Computed values

[optB88-vdW] W2SSe3 (space group Pmm2): ΔE vs. Pmn21 order = 0.835 meV/atom
[DFT (PBEsol)] CsCl-type YZn: cell volume per atom = 21.8 Å³/atom [lab value: volume 22.90 Å³/atom (diffraction)]
[DFT (PBEsol)] Pt3Fe (space group C2/m, #12) (remark: not the ground state): cell volume per atom = 14.3 Å³/atom [lab value: Pt3Fe (Pm-3m): volume 14.42 Å³/atom (diffraction)]
[optB88-vdW] HfGeN2 (space group P4/mmm): elastic-constant Debye temperature T_D = 431.4 K